Simulation summary

[DFT (PBE)] CoNiPt6 (space group #99) (remark: not the ground state): magnetic moment per atom = 0.00 μB per atom
[DFT (PBE)] MnNbP2 (space group P-3m1), at 4.5 GPa: magnetic moment per atom = 0.46 μB per atom
[DFT (PBEsol)] PtVSi (space group P63/mmc), -0.75% biaxial strain in the (0001) plane: magnetic moment per atom = 0.13 μB per atom
[DFT-LDA] Ag2Cl6Re (space group #148), (0001) biaxial strain, ε = -2.4%: magnetic moment per atom = 0.33 μB per atom
[hybrid DFT (HSE06)] Co2MgO3 (space group #156): magnetic moment per atom = 1.00 μB per atom
[DFT (PBE)] CoCu6Pt (space group #187): magnetic moment per atom = 0.18 μB per atom
[DFT (PBEsol)] NiSc (space group #221), in the NiTi lattice: magnetic moment per atom = 0.00 μB per atom
[PBE+U] F3Fe2O (space group #63), (001) biaxial strain, ε = +1% (remark: not the ground state): magnetic moment per atom = 1.50 μB per atom
[DFT (PBEsol)] CoIr (space group #166), ε_biax = -2.4% in the (0001) plane, all other strains zero: magnetic moment per atom = 0.00 μB per atom
[DFT-LDA] CrVAs2Cl2 (space group P-6m2): magnetic moment per atom = 0.07 μB per atom
[DFT (PBEsol)] Ru3Si3VZr2 (space group #38), -1.5% [100] uniaxial strain (remark: doubtful): magnetic moment per atom = 0.07 μB per atom
[DFT (PBE)] FeMn2Pd (space group #123), in the Mn2FeNi lattice: magnetic moment per atom = 1.80 μB per atom
[rVV10] CrGe2MoTe6, two-dimensional structure, uniaxial ΔL/L0 = +1% along the in-plane direction orthogonal to a shortest lattice vector: magnetic moment per atom = 0.60 μB per atom
[DFT (PBEsol)] CrN2Ta (space group #187) (remark: not the ground state): magnetic moment per atom = 0.21 μB per atom
[PBE+U] MgNi4O6 (space group #63): magnetic moment per atom = 0.55 μB per atom
[DFT (r2SCAN)] TiF3, sheet, -2% biaxial strain in its plane: magnetic moment per atom = 0.25 μB per atom
[DFT (PBE)] LuFe4Ge2 (space group Pnnm): magnetic moment per atom = 1.15 μB per atom
[DFT (PBEsol)] V7Fe6 (space group R-3m), on the lattice of Ta7Fe6 (remark: doubtful): magnetic moment per atom = 0.62 μB per atom
[hybrid DFT (HSE06)] BiFeO6Sc2 (space group #8): magnetic moment per atom = 0.50 μB per atom
[optB88-vdW] NbO6RuSr2 (space group #87): magnetic moment per atom = 0.09 μB per atom
[DFT (PBEsol)] Mn2Fe4CdPb (space group R-3m): magnetic moment per atom = 1.83 μB per atom
[optB88-vdW] MoS4V (space group #187), (0001) biaxial strain, ε = -3.6%: magnetic moment per atom = 0.08 μB per atom
[DFT (r2SCAN)] CrMnOsZr (space group #119), in the ZrMoMnOs lattice: magnetic moment per atom = 0.88 μB per atom
[r2SCAN+D3(BJ)] ReS2Te2V (space group #187), in the MoReS2Te2 lattice: magnetic moment per atom = 0.19 μB per atom
[DFT (PBE)] CoCu (space group #187): magnetic moment per atom = 0.78 μB per atom
[DFT (PBE)] gamma-FeH2Ti (space group #65), input structure in space group P2/m (remark: not the ground state): magnetic moment per atom = 0.09 μB per atom
[WC] PtMn3 (space group Pm-3m) (remark: not the ground state): magnetic moment per atom = 0.49 μB per atom
[r2SCAN+rVV10] ordered CrI0.5Br2.5, two-dimensional structure, -1% in-plane biaxial strain: magnetic moment per atom = 0.75 μB per atom
[DFT (PBE)] CoCuInNi (space group #216): magnetic moment per atom = 0.31 μB per atom
[PW91] CoPd (space group #166): magnetic moment per atom = 1.08 μB per atom [lab value: CoPd (alloy, Fm-3m): saturation moment per atom 1.165 μB (magnetic induction)]
[DFT (r2SCAN)] rock-salt AsTb: magnetic moment per atom = 3.00 μB per atom
[DFT (r2SCAN)] Co3Fe4Ni (space group #139), (100) biaxial strain, ε = +2.4%: magnetic moment per atom = 2.33 μB per atom